| Formula | Space group | System | Theory | Remark | Result | experimental value |
|---|---|---|---|---|---|---|
| VCoSi | Pnma | - | DFT-PBEsol | - | density of states within about 0.4 eV of the Fermi level 0.788 states/eV per atom | - |
| Si2TiW | Pm | +1.6% [100] uniaxial strain | DFT-PBEsol | - | density of states within about 0.4 eV of the Fermi level 0.565 states/eV per atom; energy relative to the unstrained cell 3.891 meV/atom; uniaxial stress, positive in tension 5.507 GPa | - |
| ordered Co2Ge0.5Si0.5 | Pmn2_1 | - | DFT-PBEsol | - | density of states within about 0.4 eV of the Fermi level 1.002 states/eV per atom; spin polarisation near the Fermi level -11.79 %; largest spin moment on one atom 0.431 μB | - |
| GeSiW | Cm | -0.8% [001] uniaxial strain | DFT (r2SCAN) | - | density of states within about 0.4 eV of the Fermi level 0.149 states/eV per atom | - |
| O9SW2 | Cmmm | at 6 GPa | DFT-PBE | - | density of states within about 0.4 eV of the Fermi level 0.124 states/eV per atom | - |
| AlAs2B | P-6m2 | - | PBE+D4 | - | density of states within about 0.4 eV of the Fermi level 0.373 states/eV per atom | - |
| BNi3 | Pnma | at 6 GPa | WC | - | density of states within about 0.4 eV of the Fermi level 0.868 states/eV per atom | - |
| AlC3Nb4 MAX phase | - | uniaxial ε_[1-100] = +1.5%, ε⊥ = 0 | DFT-PBEsol | - | density of states within about 0.4 eV of the Fermi level 0.291 states/eV per atom; energy relative to the unstrained cell 3.752 meV/atom; uniaxial stress, positive in tension 6.443 GPa | - |
| MnPt | P4/mmm | - | RPBE | doubtful: the run may have ended in a false, metastable or unconverged electronic or spin state | density of states within about 0.4 eV of the Fermi level 0.540 states/eV per atom; largest spin moment on one atom 3.437 μB | ordered moment = 4.3 μB (for Mn, atomically ordered) |
| Mo2N3W | Cmc2_1 | - | DFT-PBEsol | - | density of states within about 0.4 eV of the Fermi level 0.453 states/eV per atom | - |
| ReS4V | P-3m1 | +1.5% biaxial strain parallel to (0001) | DFT (r2SCAN) | - | density of states within about 0.4 eV of the Fermi level 0.480 states/eV per atom; spin polarisation near the Fermi level 8.05 %; largest spin moment on one atom 0.820 μB | - |
| C3Hf2Ti | P2/m | - | WC | - | density of states within about 0.4 eV of the Fermi level 0.151 states/eV per atom | - |
| ordered Mg0.5Hg0.5Te5 | C2/m | at 1 GPa | optB88-vdW | - | density of states within about 0.4 eV of the Fermi level 0.341 states/eV per atom | - |
| Al4Ga2N3Sb3 | P3m1 | - | rVV10 | - | density of states within about 0.4 eV of the Fermi level 0.312 states/eV per atom | - |
| TaWMo2Se8 | Pmm2 | +1.12% shear strain between [100] and [001] | r2SCAN+rVV10 | doubtful | density of states within about 0.4 eV of the Fermi level 0.256 states/eV per atom | - |
| As6BiNi8Sb | Fmm2 | +3% [001] uniaxial strain | DFT (LDA) | - | density of states within about 0.4 eV of the Fermi level 0.625 states/eV per atom | - |
| CoNiPdPtSi8 | R3m | - | DFT-PBEsol | - | density of states within about 0.4 eV of the Fermi level 0.232 states/eV per atom | - |
| AgLa5Pb3 | P6_3/mcm | +2.4% biaxial strain in (10-10), no Poisson relaxation | DFT (r2SCAN) | doubtful | density of states within about 0.4 eV of the Fermi level 0.861 states/eV per atom | - |
| HfS8VZr2 | Amm2 | - | DFT-PBEsol | doubtful: the average over energy may be far from the value at the Fermi level itself, and can even change the other way | density of states within about 0.4 eV of the Fermi level 0.172 states/eV per atom | - |
| CoPdNi2Si8 | Cm | at 1.5 GPa | DFT-PBEsol | - | density of states within about 0.4 eV of the Fermi level 0.216 states/eV per atom | - |
| MgMn6Sn6 | P6/mmm | -1% biaxial strain parallel to (0001) | DFT-PBEsol | - | density of states within about 0.4 eV of the Fermi level 0.609 states/eV per atom; spin polarisation near the Fermi level -27.42 %; largest spin moment on one atom 2.276 μB; energy relative to the unstrained cell 3.150 meV/atom; mean in-plane stress, positive in tension -2.856 GPa | unstrained MgMn6Sn6 (P6/mmm): ordered moment = 2.29 μB (single crystal, for Mn, 5 K, single-crystal neutron diffraction) |
| RhRu5 | Pmm2 | +2% biaxial strain parallel to (001) | r2SCAN+SOC | - | density of states within about 0.4 eV of the Fermi level 0.941 states/eV per atom | - |
| HfO8TiV2 | Cmm2 | +2% biaxial strain in (010), no Poisson relaxation | DFT-PBEsol | - | density of states within about 0.4 eV of the Fermi level 0.371 states/eV per atom; spin polarisation near the Fermi level 91.51 %; largest spin moment on one atom 1.092 μB; energy relative to the unstrained cell 14.62 meV/atom; mean in-plane stress, positive in tension 10.94 GPa | - |
| Mo3S4Te4Ti | P3m1 | - | rVV10 | - | density of states within about 0.4 eV of the Fermi level 0.347 states/eV per atom | - |
| Co2HfSi2W | Pmc2_1 | - | WC | - | density of states within about 0.4 eV of the Fermi level 0.529 states/eV per atom | - |
| HfRu2NbO8 | P2/m | - | DFT-PBEsol | - | density of states within about 0.4 eV of the Fermi level 0.634 states/eV per atom | - |
| Co5N8 | F-43m | same cell size and shape as Co5O8 | DFT-PBEsol | - | density of states within about 0.4 eV of the Fermi level 0.631 states/eV per atom; spin polarisation near the Fermi level 1.29 %; largest spin moment on one atom 0.189 μB | - |
| Fe2MnNi9 | P4/mmm | - | DFT (r2SCAN) | - | density of states within about 0.4 eV of the Fermi level 0.530 states/eV per atom; spin polarisation near the Fermi level -44.52 %; largest spin moment on one atom 3.613 μB | - |
| Al5Cu | P-3m1 | - | DFT-PBEsol | - | density of states within about 0.4 eV of the Fermi level 0.366 states/eV per atom | - |
| S4SnW | Imma | +1% [010] uniaxial strain | rev-vdW-DF2 | - | density of states within about 0.4 eV of the Fermi level 0.397 states/eV per atom | - |
| ordered W0.75Mo0.25Te2 | Pm | at 2 GPa | DFT-PBEsol | - | density of states within about 0.4 eV of the Fermi level 0.315 states/eV per atom | - |
| HfMoTe4 | Pm | - | DFT (LDA) | - | density of states within about 0.4 eV of the Fermi level 0.435 states/eV per atom | - |